According to PBEsol, Bi2SeS2 [#62] has a density of 7.378 g/cm³, a mean distance to the nearest neighbour of 2.699 Å, a lattice constant a of 11.43 Å, a lattice constant b of 4.008 Å, a lattice constant c of 11.03 Å and a mean distance from Se to its 3 nearest neighbours of 2.852 Å. Measurements on Bi2SeS2 (Pnma) find a = 11.504, b = 4.025, c = 11.296 Å (polycrystal, on the paper's own axes).
At the PBE level, the neutral Ti vacancy in ZrTi3N4 [#221] (32-site supercell, all Δμ = 0 relative to the elemental phases) (remark: doubtful: it includes the strain energy of another functional's geometry) shows a formation energy of 2.9 eV.
According to r²SCAN, the neutral Ru vacancy in ThCr2Si2-type BaRu2As2 [#139] (simulation box of 25 atoms) has a density of states within about 0.4 eV of the Fermi level of 0.441 states/eV per atom.
According to PBE, the (11-20) surface of InAlP2 [R3m] (4.0 Å film) has an electron affinity of 3.5 eV.
At the PBE level, a (11-20)-oriented surface of Si2CGe [#160] (thickness t = 3.5 Å) shows an electron affinity of 4.2 eV.
According to PBEsol, a (010)-oriented surface of ZrHfO4 [#11] (thickness t = 3.4 Å) has an electron affinity of 3.0 eV.
At the PBE+D3(BJ) level, Mo4Se3Te5 [Pm] shows a density of states within about 0.4 eV of the Fermi level of 0.347 states/eV per atom.
According to PBEsol, a (10-10)-oriented surface of AuZnGa [#189] (thickness t = 12.5 Å) has a surface energy of 1.0 J/m².